Computed values

compound & symmetry & case & theory & remark & result & experiment \\
\hline
Cu$_{3}$In$_{5}$Sn$_{3}$Sb & Amm2, orthorhombic & under uniaxial strain of +0.8% in the [010] direction & PBEsol & - & a 4.477 angstrom; unit-cell edge length b 9.374 angstrom; unit-cell edge length c 13.33 angstrom; ρ 7.376 g/cm³; average distance from each atom to its closest neighbor 2.733 angstrom; smallest first-neighbour distance of indium 2.678 angstrom & - \\
LaLuAl$_{2}$O$_{6}$ & I$\bar{4}$2m, tetragonal & under uniaxial strain of +2% in the [110] direction & r2SCAN0+D4 & - & calculated E$_{g}$ (direct) 6.511 eV & - \\
ordered NaCl$_{0.75}$Br$_{0.25}$ & I4/mmm, tetragonal & under biaxial strain of +1.5% in the (100) plane, other dimensions fixed & HSE06@PBE & - & calculated energy gap 5.80 eV & - \\
ordered MgSn$_{0.5}$Ge$_{0.5}$O$_{3}$ & R3, rhombohedral & - & PBE0@PBE & - & calculated E$_{g}$ (direct) 4.774 eV & - \\
MoGeSi & I4mm, tetragonal & -0.75% biaxial strain parallel to (001) & PBEsol & - & atomic volume 13.9 A^3/atom & - \\
GeSi2O6 & C2 & +1.2% biaxial strain in the (001) plane & PBEsol & - & ΔE vs. the undeformed cell 0.806 meV atom⁻¹; average in-plane stress (σ$_{xx}$ + σ$_{yy}$)/2 (tensile > 0) 0.839 GPa & - \\
YInGa$_{2}$N$_{4}$ & Pmmm, orthorhombic & pressurized to 10 GPa & PBEsol & - & a 3.177 angstrom; unit-cell edge length b 4.513 angstrom; unit-cell edge length c 6.249 angstrom; ρ 7.398 g/cm³; average distance from each atom to its closest neighbor 2.218 angstrom; smallest first-neighbour distance of yttrium 2.256 angstrom & - \\
Ruddlesden-Popper barium orthostannate & - & -3% biaxial strain parallel to (110) & BLYP & - & atomic volume 17.2 A^3/atom & unstrained Ba2SnO4 (I4/mmm): volume 16.17 Å³/atom (diffraction) \\
W & Im-3m & - & revPBE & - & atomic volume 16.3 A^3/atom & volume 15.85 Å³/atom (298 K, diffraction) \\
Nb5Si3 & P63/mcm & - & LDA & doubtful: it includes the strain energy of another functional's geometry & formation energy from the elements -0.61 eV per atom & Nb5Si3 (I4/mcm): formation enthalpy -485.3 kJ/mol (298 K) \\
B2 AgMg & Pm-3m & - & PBE+D3(BJ) & - & formation energy from the elements -0.23 eV per atom & formation enthalpy -36.9 kJ/mol (273 K, tin solution calorimetry) \\
Hf2SSe3 & P3m1 & - & PBE+D3(BJ) & - & atomic volume 23.5 A^3/atom & - \\
ordered Sn$_{0.5}$Ge$_{0.5}$Bi$_{2}$Te$_{4}$ & C2/m, monoclinic & - & PBE & - & formation energy from the elements -0.04 eV per atom & - \\
ScGe$_{2}$TaO$_{6}$ & Fm$\bar{3}$m, cubic & pressurized to 3 GPa & PBE & doubtful & hole effective mass m$_{h}$* harmonically averaged over directions 1.629 m_0 & - \\
AlGaZnO$_{4}$ & R3m, rhombohedral & - & PBE & - & atomic volume 10.7 A^3/atom & - \\
LaBiAl2O6 & P-3m1 & - & vdW-DF-C09 & - & calculated E$_{g}$ (direct) 2.401 eV & - \\